DFT results

ErNiNpO6 in P-31c / r²SCAN+U / magnitude of the Ni spin magnetic moment with spin-orbit coupling, excluding 4f moments 1.68 Bohr magnetons
Mn2(SO4)3 in P21/c / r²SCAN+U shifted to the HSE06 gap / refractive index n (λ → ∞) 1.85 / electronic dielectric constant 3.41 / refractive index at 589 nm 1.94 / Δn(λ → ∞) 0.129 / Δn(589 nm) 0.168 / Abbe no. 8.2
LaMg$_6$Sn$_2$ in P4/mmm / r²SCAN (remark: metallic, and in good metals electrons carry most of the heat) / Pugh's ductility index (B/G) 1.93 / longitudinal sound velocity 4.56 km/s / shear wave velocity 2.52 km/s / mean acoustic wave velocity 2.81 km/s / θ$_D$ 287 K / minimum phonon thermal conductivity 0.63 W/m·K
BaFe(AsO4)2 in C2/m / r²SCAN+U / barium 5p occupation number per atom 5.9 / occupied Ba 5p band centre relative to the VBM -10.04 eV / iron 3d occupation number per atom 5.6 / occupied Fe 3d band centre relative to the VBM -5.62 eV / arsenic 4s occupation number per atom 0.5 / occupied As 4s band centre relative to the VBM -8.37 eV
CuCoMnSe$_3$ in P2$_1$/m / r²SCAN+rVV10 / plasma energy 1.87 eV / square root of the mean-square Fermi velocity 2.88 ×10⁵ m/s / ρ$_{0λ}$ product 44.0 ×10⁻¹⁶ Ω m² / minimum plasma frequency 0.76 eV / ω$_p$,max 2.92 eV / product of resistivity and electron mean free path along the most favourable axis 19.4 ×10⁻¹⁶ Ω m²
C$_3$H$_9$In in R-3 / r²SCAN+rVV10 / cell volume per atom 11.1 Å³/atom; vs experiment: volume 11.72 Å³/atom (100 K, diffraction)
Sb$_3$O$_2$F$_5$ in P2/c / r²SCAN+rVV10 / electron m* (∥ c) 0.94 mₑ / electron m* (∥ b) 0.94 mₑ
BaCoZnGa2 in P4/mmm / r²SCAN / real part of the dielectric function at 633 nm 13 / imaginary relative permittivity (2nk) at 633 nm 24
PdCu$_2$ in C2/m / r²SCAN / electric field gradient V$_{zz}$ at Pd 2.12 ×10²¹ V/m² / η$_Q$(Pd) 0.22 / size of the Pd NMR quadrupolar coupling C$_Q$ 33.9 MHz / position of the highest-frequency peak in the palladium NQR spectrum 10.1 MHz
C$_8$H$_{10}$N$_8$O$_2$ in P2$_1$/c / r²SCAN+rVV10 shifted to the HSE06 gap / refractive index n (λ → ∞) 1.83 / electronic dielectric constant 3.37 / refractive index at 589 nm 1.91 / Δn(λ → ∞) 0.550 / Δn(589 nm) 0.646 / Abbe no. 14
SrCa$_2$Ge$_4$ in Immm / r²SCAN / shortest Ge–Ge bond length 2.54 Å / minimum Ca–Ge interatomic distance 3.05 Å / minimum Sr–Ge interatomic distance 3.35 Å
ThTa$_2$O$_7$ in C2/m / GW (G0W0 from r²SCAN) / calculated band gap 4.59 eV